Computed values

We ran GGA-PBE on monoclinic tungstic oxide [P21/c, monoclinic] and found that its lattice constant a is 7.737 Å, its lattice constant b is 7.549 Å, its lattice constant c is 7.865 Å, its density is 6.705 g/cm³, its mean distance to the nearest neighbour is 1.818 Å and its β of the conventional cell is 90.00 °. Experiment gives it a = 7.297, b = 7.528, c = 7.68 Å (monoclinic, powder, P21/n setting, XRD Rietveld refinement, on the paper's own axes) and a density of 7.16 g/cm³ (crystalline, approximate). We ran GGA-PBE on Be3PbS2Se2 [R3m, rhombohedral] (remark: doubtful: it includes the strain energy of another functional's geometry) and found that its formation energy is -0.60 eV/atom. When HfZrGe2O8 [I-4, tetragonal] (-1.5% strain applied along the [110] axis) is calculated with HSE06@PBE, the calculated band gap is 5.90 eV. We ran AM05 on cubic Laves phase CaPd2 and found that its volume is 18.3 Å³/atom.